Calculated properties

According to MACE-MPA-0 (machine-learned potential), AsNNb2O (space group P2/m) (under 4 GPa) (remark: doubtful: it relaxed to a cell whose proportions differ from the given one's by over 8%) has a V/N of 18.5 Å3/atom. According to r2SCAN, MoS4Ta (space group P-6m2) ((0001) in-plane biaxial strain of +2.4%) has a density of electronic states g(E) within roughly 0.2 eV on either side of the Fermi level of 0.394 states/eV per atom. According to rev-vdW-DF2, NbS4W (space group P-3m1) has an enthalpy of formation of -1.07 eV atom⁻¹. According to r2SCAN, ordered SrHf0.5Zr0.5O3 (space group I4/m) ((001) biaxial strain, ε∥ = +1.6%, ε⊥ = 0) has a theoretical Eg of 4.32 eV. According to r2SCAN, Cr2MnSb3 (space group P-3m1) ((0001) in-plane biaxial strain of +0.5%) has a density of electronic states g(E) within roughly 0.4 eV on either side of the Fermi level of 0.442 states/eV per atom, a DOS spin polarization near EF of 25.93 % and a largest on-site spin moment of 3.499 Bohr magnetons. At the GW (G₀W₀@PBE) level, LaO3Sc (space group P3m1) shows a theoretical Eg of 5.28 eV. In experiments on LaO3Sc (Pnma), the band gap is 6.0 eV (onset of optical conductivity). At the PBE+D3(BJ) level, ordered MoSe1.25Te0.75 (space group P3m1) (remark: doubtful: the gap is so narrow that the bands may be inverted) shows a me* of 0.56 m0. At the PBE level, BaFe2O6Ti (space group R3) (remark: doubtful) shows a me* of 3.97 m0. According to PBE, GeO8Si2Zr (space group P1) (remark: doubtful: it includes the strain energy of another functional's geometry) has an enthalpy of formation of -2.59 eV atom⁻¹. At the rigid-ion Morse (force field) level, Ca2SrTi3O9 (space group Amm2) (remark: doubtful) shows a V/N of 11.6 Å3/atom. At the PET-OMAD-S (machine-learned potential) level, ordered Ga0.5Al0.5Sb (space group R3m) shows a bulk modulus B0 of 48 GPa. According to PW91, CGe2Si3 (space group Imm2) (uniaxially strained by +2% along [010], zero transverse strain) has a density of electronic states g(E) within roughly 0.2 eV on either side of the Fermi level of 0.087 states/eV per atom. At the PBE+D3(BJ) level, tetragonal GeS2 (space group I-42d) ((110) in-plane biaxial strain of -1%) shows a me* of 0.70 m0. According to SevenNet-0 (machine-learned potential), FeMnNi6 (space group P4/mmm) (under 2.5 GPa) has a V/N of 11.0 Å3/atom. According to PBE, As2GeS2Te2 (space group Imm2) (at the lattice parameters of GeSb2S2Te2) has a ⟨dNN⟩ of 2.461 Å and an As-site bond distance averaged over the first neighbor shell of 2.888 Å. At the PBEsol level, O6PbY2Zr (space group I-42m) shows a crystal density of 6.671 g cm⁻³, a ⟨dNN⟩ of 2.200 Å, a cell length a of 5.691 Å, a length of lattice vector c of 8.797 Å and a mean Y-site bond distance (CN = 6) of 2.210 Å.